Calculated properties

| Compound | Theory | Calculated energy gap [eV] | expt. |
|---|---|---|---|
| rock-salt HfN | DFT-PBEsol | 0.0 | band gap = 0 eV (a metal, no gap) |